PET-OMat-S (machine-learned potential) predicts that NiCo$_3$Mn$_4$ (No. 123) has a formation energy of -0.06 eV/atom.

PBEsol+DMFT predicts that RuTlCsH$_6$ (No. 216) has a largest lasting moment of a d shell in the paramagnet of 0.774 μB, a largest instantaneous moment of a d shell of 1.536 μB and a mass enhancement of the quasiparticles of 2.300.

r²SCAN+rVV10 predicts that Ru2Co5 (R-3m) has a density of states within about 0.2 eV of the Fermi level of 0.933 states/eV per atom, a spin polarisation near the Fermi level of -43.61 % and a largest spin moment on one atom of 1.984 μB.

LDA predicts that Zn$_4$FeHf (No. 216) has a calculated smallest direct gap of 0.621 eV.

vdW-DF-cx predicts that inverse perovskite InLa$_3$N has a density of states within about 0.2 eV of the Fermi level of 0.526 states/eV per atom.

SevenNet-l3i5+D3(BJ) (machine-learned potential) gives C$_3$H$_{20}$N$_4$Se$_{10}$ (No. 42) (remark: doubtful: it relaxed to a cell whose proportions differ from the given one's by over 8%) a volume of 15.4 Å³/atom.

SevenNet-l3i5 (machine-learned potential) predicts that Zn$_3$Cd$_2$S$_3$Se$_2$ (No. 160) (+0.8% uniaxial strain along [0001]) has an energy relative to the unstrained cell of 0.373 meV/atom and a uniaxial stress, positive in tension of 0.630 GPa.

r2SCAN gives SnMg$_2$SiN$_4$ (No. 121) (+0.5% uniaxial strain along [001]) a calculated smallest direct gap of 2.370 eV.

HSE06 predicts that Na$_2$HF (No. 123) has a density of 2.100 g/cm³, a mean distance to the nearest neighbour of 2.351 Å, a lattice constant a of 3.331 Å, a lattice constant c of 4.702 Å and a mean distance from the F site to its 6 nearest neighbours of 2.354 Å.

r2SCAN gives MoTa$_6$ (No. 139) (-1.5% biaxial strain in the (110) plane) a lattice constant a of 3.270 Å, a lattice constant c of 22.88 Å, a density of 16.05 g/cm³, a mean distance to the nearest neighbour of 2.786 Å, a shortest distance from Mo to its first shell of neighbours of 2.755 Å and a longest distance from Mo to its first shell of neighbours of 2.816 Å.

PET-OMat-S (machine-learned potential) predicts that ZnCo$_3$Mn$_5$Nb$_3$ (No. 156) (-1.5% uniaxial strain along [0001]) has a volume of 12.7 Å³/atom.

PBEsol predicts that Co$_6$CrV (No. 187) has a lattice constant a of 4.906 Å, a lattice constant c of 3.925 Å, a density of 9.266 g/cm³ and a mean distance to the nearest neighbour of 2.410 Å.

r2SCAN predicts that Pb$_4$ZnTe$_2$Se$_3$ (No. 8) has a formation energy of -0.54 eV/atom.

PET-OMat-S (machine-learned potential) predicts that CaSr$_2$BaS$_4$ (No. 65) (-3% biaxial strain in the (001) plane) has an energy relative to the unstrained cell of 16.23 meV/atom and a mean in-plane stress, positive in tension of -3.203 GPa.

AM05 predicts that MoTi$_4$GeSi$_2$ (No. 44) (+2.4% biaxial strain in the (001) plane) has a density of states within about 0.2 eV of the Fermi level of 0.654 states/eV per atom.

AM05 gives Sr2Bi2O2Se3 (C2/m) (at 4 GPa) a calculated smallest direct gap of 1.246 eV.

Measurements on Gd2OS2 (P21/c) find a = 8.336, b = 6.987, c = 6.923 Å (single crystal, 293 K, single-crystal X-ray diffraction, on the paper's own axes). PBE+U gives Gd2OS2 (P21/c) a lattice constant a of 8.400 Å, a lattice constant b of 7.033 Å, a lattice constant c of 6.968 Å and a β of the conventional cell of 99.10 °.

PBEsol gives Ti$_2$PBi (No. 194) a volume of 18.3 Å³/atom.

PBEsol+SOC predicts that Fe4CoIn2 (R-3m) has a density of states within about 0.2 eV of the Fermi level of 0.669 states/eV per atom, a largest spin moment on one atom of 2.427 μB and a largest orbital moment on one atom, in size of 0.060 μB.

HSE06+D3(BJ) gives CCl2F2 (Fdd2) (remark: doubtful: it includes the strain energy of another functional's geometry) a formation energy of -1.09 eV/atom.

HSE06+D3 predicts that CS$_2$ (No. 62) (at 1 GPa) has a volume of 25.2 Å³/atom.

MACE-MPA-0 (machine-learned potential) predicts that Fe3Cu5 (P2/m) has a bulk modulus of 140 GPa.

MACE-MPA-0 (machine-learned potential) predicts that W$_4$C$_3$ (No. 166) (on the lattice of V4C3) has a shear modulus (Hill average) of 266.3 GPa, a Young's modulus (Hill average) of 712.4 GPa, an elastic constant C11 of 1061 GPa, an elastic constant C12 of 484.7 GPa, an elastic constant C13 of 610.2 GPa and an elastic constant C33 of 1048 GPa.

revTPSS predicts that Pt$_4$MoV (No. 47) (remark: doubtful: it includes the strain energy of another functional's geometry) has a formation energy of -0.47 eV/atom.